TiMn₅O₁₂ in Cmmm, gap: HSE06, wavelength: 193, thickness: 500 by r²SCAN with independent particles and HSE06's gap, where absorption reaches 1 per μm => threshold energy hν for an absorption coefficient of 1 per micron 2.06 eV
Al₂Ca₃SrGe₂O₁₂ in R3m by r²SCAN+rVV10 => Drude plasma frequency for E ∥ a 2.39 eV, ωp,b 2.39 eV, ħω_p,c 2.29 eV, largest principal value of the plasma frequency tensor 2.39 eV
Mg2FeF6 in P42/mnm, temperature: 300, mass of: Mg, mass: 58.7 by Boltzmann equation in r²SCAN+U, with Mg's mass set to 58.7 (remark: without scattering by spins) => κl,avg (300 K, BTE, r2SCAN+U, mass of one element modified) 10.44 W/(m·K), maximum directional κ_lat at T = 300 K from the phonon BTE with r²SCAN+U force constants and an artificial mass for one element 12.12 W/(m·K), lowest directional κL at 300 K (r2SCAN+U, phonon BTE, one element's mass altered) 9.61 W/(m·K), κL,max/κL,min at 300 K with the mass of one element modified (r²SCAN+U, BTE) 1.26, r2SCAN+U BTE mean phonon thermal conductivity κph at 300 K with no isotope disorder and the mass of one element substituted 10.61 W/(m·K), κ_lat(300 K) along the a axis from the BTE with r2SCAN+U force constants and mass substitution on one element 9.61 W/(m·K)
TaHfAs₂ in P6̄m2 by r²SCAN+rVV10 => crystallographic density Dx 11.48 g/cm3, signed distance to the hull of all other phases (positive above) 90 meV/atom, crystal binding energy relative to isolated atoms 6.12 eV/atom, density of states at the Fermi level 0.53 per eV per atom
tetragonal VLaO₄ in I4₁/amd by r²SCAN+U => a-axis lattice thermal conductivity κ_lat at 600 K (r2SCAN+U, phonon BTE) 3.57 W/(m·K), κ_lat,b (600 K, BTE, r²SCAN+U) 3.57 W/(m·K), phonon thermal conductivity in the c direction at 600 K from the BTE with r2SCAN+U force constants 5.02 W/(m·K), maximum directional κL at 600 K from the r2SCAN+U phonon Boltzmann transport equation 5.02 W/(m·K), mean free path at which the normalized cumulative κph reaches 0.5 at 600 K in r²SCAN+U BTE calculations 17.6 nm, κl,avg (600 K, isotopically pure, BTE, r²SCAN+U) 4.05 W/(m·K)
Al₈SiSb₆Te in F4̄3m by r2SCAN => bulk modulus K 56 GPa
WThN₃ in Pm3̄m by r2SCAN => bulk modulus K 288 GPa
La4Nd2O9 in C2/m by r2SCAN => elastic shear modulus 45 GPa, Young's modulus E 120 GPa
NiPdP4 in P2/m, spin-orbit: if heavy by r2SCAN => ρph(300 K) along the best-conducting direction (r2SCAN, SOC-corrected where applicable) 15.18 μΩ·cm, resistivity along the most resistive direction divided by that along the least resistive (r²SCAN, any spin-orbit correction included) 1.69, Ziman resistivity ρe-ph at T = 77 K (r²SCAN plus SOC correction, if any) 1.70 μΩ·cm, (1/ρ)(dρ/dT) of the phonon-limited resistivity at 300 K in r2SCAN with any SOC correction 0.426 % per K, Drude momentum relaxation time of electrons at 300 K in r2SCAN, with any spin-orbit coupling correction included 37.0 fs, r2SCAN plasma energy including any spin-orbit correction 2.67 eV
Ge5S18 in P2, (11-1) surface by r²SCAN+rVV10 => surface energy γ 0.33 J/m2
AgCu3O2 in R-3m, temperature: 300 by Boltzmann equation in PET-MAD, on a structure that the potential relaxed and DFT didn't => Tr(κL)/3 at 300 K (BTE, ML interatomic potential) 2.80 W/(m·K), κL along the highest-κL direction (BTE, MLIP, 300 K) 3.31 W/(m·K), lattice thermal conductivity along the least conductive direction at 300 K (BTE, machine-learned potential) 2.54 W/(m·K), highest-to-lowest directional ratio of lattice thermal conductivity κl at 300 K obtained by solving the BTE with a machine learning potential (MLP) 1.30, mean phonon thermal conductivity κph at 300 K for isotopically pure material (Boltzmann transport, machine-learned force field) 2.81 W/(m·K), average phonon linewidth-to-frequency ratio at 300 K from the Boltzmann transport equation with a machine-learned interatomic potential 3.16 %
Mg4Ti3O10 in P-1 by a fit to the RPA's screening (on r²SCAN's bands) => inverse screening length μ 1.40 Å⁻¹
Sn₂RbP₂ in R3̄m by r2SCAN => signed spin polarisation of the current (majority +, minority −) 0.00 %, minimum plasma energy ħω_p over all directions 1.15 eV, largest principal value of the plasma frequency tensor 2.50 eV, resistivity × mean free path (ρλ) 46.8 10⁻¹⁶ Ω m², ρ0λ along the optimal transport axis 35.9 10⁻¹⁶ Ω m², resistivity–mean free path product along the least favorable axis 117.6 10⁻¹⁶ Ω m²
Sr₃BaCs₄As₄O₁₂ in P3 by DD-r²SCANH with spin-orbit coupling => excess of the smallest direct bandgap over the fundamental bandgap at the DD-r2SCANH level 0.00 eV
SrCsH₃ in Pm3̄m by r2SCAN => crystallographic density Dx 3.23 g/cm3, signed distance to the hull of all other phases (positive above) 23 meV/atom, crystal binding energy relative to isolated atoms 2.38 eV/atom
BiY₂Te in R3̄m by r2SCAN => magnetic moment per atom 0.00 Bohr magnetons per atom
Bi₂As in Imma by r²SCAN+rVV10 => crystallographic density Dx 8.62 g/cm3, signed distance to the hull of all other phases (positive above) 128 meV/atom, crystal binding energy relative to isolated atoms 2.60 eV/atom, density of states at the Fermi level 0.16 per eV per atom
SrNiO3 in R32, (01-18) surface, no spin by r²SCAN+U+rVV10 => surface energy γ 1.72 J/m2
TlAg₆Se in Cmcm by r2SCAN => electrical resistivity at 300 K 14.4 μΩ·cm
Zn₂MgSb₃ in P2₁/c by r2SCAN => elastic shear modulus 25 GPa, Young's modulus E 62 GPa
Ni₃Sc₃Si in Cmcm by r2SCAN => bulk modulus K 119 GPa
InTb₂Ge₂ in P4/mbm by isotropic Eliashberg theory in r²SCAN => superconducting critical temperature Tc from the isotropic Eliashberg equations 1.7 K
SnPb₃Cs₄ in P4̄3n by r²SCANh => calculated smallest direct band-gap energy Eg,dir 1.49 eV, crystallographic density Dx 5.20 g/cm3
FeW₄B₄ in Immm by r2SCAN => maximum local magnetic moment 2.50 Bohr magnetons, net magnetization 0.00 T, magnitude of the spin polarization at the Fermi level 0.00 %, ferromagnetic stabilization energy relative to the lowest competing magnetic order -24 meV per magnetic atom
TaMnCu₆S₈ in P4̄m2 by r2SCAN (remark: the magnetic order is undecided) => magnetic moment per atom 0.12 Bohr magnetons per atom
Hf4GeN3 in P63/mmc by r²SCAN+rVV10 => average volume per atom 13.3 Å^3/atom
BaLa2Sc2Ru2As2O5 in I4/mmm by r2SCAN => logarithmic average phonon frequency ω_log in r2SCAN 11.7 meV, clean-limit London penetration depth (r2SCAN) 128 nm, clean-limit coherence length (r2SCAN) 56 nm, r2SCAN superconducting gap anisotropy on the Fermi surface 15 %, r2SCAN-calculated λ × mean-squared phonon energy 252 meV²
YPtSb in F-43m by r2SCAN => elastic shear modulus 53 GPa, Young's modulus E 136 GPa
Ga₂ZnGeP₄ in I4̄2m by HSE06 => HSE06 conduction-band complexity factor 4.3, me* (HSE06, lightest direction) 0.35 m0, largest principal electron effective mass (HSE06) 0.73 m0, HSE06 minimum direct CB1–CB2 splitting near the CBM 0.15 eV, assured Fermi surface complexity factor for electrons from HSE06 4.2, assured electron density-of-states effective mass (HSE06) 1.41 m0
BiSrO₂I in Cmcm by r2SCAN => average volume per atom 23.3 Å^3/atom; vs lab value: volume 22.80 Å³/atom (diffraction)
HfGa₂S₄ in P3m1 by HSE06 => calculated smallest direct band-gap energy Eg,dir 2.36 eV
Li3BeGeP3 in Cm by TASK => TASK-calculated energy separation between the lowest direct gap and the fundamental gap 0.00 eV